At the r2SCAN+rVV10 level, Cl6PtTa [#12] shows a density of 5.017 g/cm3, an average nearest-neighbour interatomic distance of 2.337 Å, a lattice parameter a of 11.88 Å, a unit cell dimension b of 6.567 Å, a cell parameter along the c axis of 5.491 Å and a lattice parameter β (conventional cell) of 114.5 deg. According to PET-OMat-S (machine-learned potential), AlCo3Ge2WZr2 [#6] has an E_f of -0.36 eV/atom. According to HSE06, ordered Ag2ZnSi0.5Ge0.5Se2Te2 [#5] has a density of 5.608 g/cm3, an average nearest-neighbour interatomic distance of 2.506 Å, a lattice parameter a of 8.791 Å, a unit cell dimension b of 11.44 Å, a cell parameter along the c axis of 8.770 Å and a lattice parameter β (conventional cell) of 91.52 deg. At the r2SCAN level, SrVSbO6 [P-1] (P-1 order with 67% unlike pairs) shows an E_f of -2.39 eV/atom. According to PBEsol, Au2GeS2Se2Sr [#18] has an E_f of -0.65 eV/atom. According to PET-OMat-S (machine-learned potential), La3CuHfSe7 [P63] has a cell volume per atom of 26.8 Å3/atom. At the r2SCAN+rVV10 level, Sb4SiTe7 [#164] shows a calculated lowest direct band-gap energy E_dir of 0.266 eV. According to MACE-MPA-0 (machine-learned potential), AgCuIn2S4 [#42] has a cell volume per atom of 23.5 Å3/atom. According to LDA, rhombohedral S (under biaxial strain of -2.25% in the (11-20) plane, other dimensions fixed) has a calculated lowest direct band-gap energy E_dir of 2.180 eV. At the PBEsol level, FePt [#221] (remark: not the ground state) shows a magnetic moment per atom of 1.70 μB per atom. In the lab, FePt (P4/mmm) shows a net moment of 1.7 μB/atom. According to r2SCAN, Se5Sn4Zn [#166] has a DOS within ~0.2 eV of EF of 0.043 states/eV per atom. According to SCAN+rVV10, Ga6PAs5 [R3] has a calculated lowest direct band-gap energy E_dir of 0.864 eV.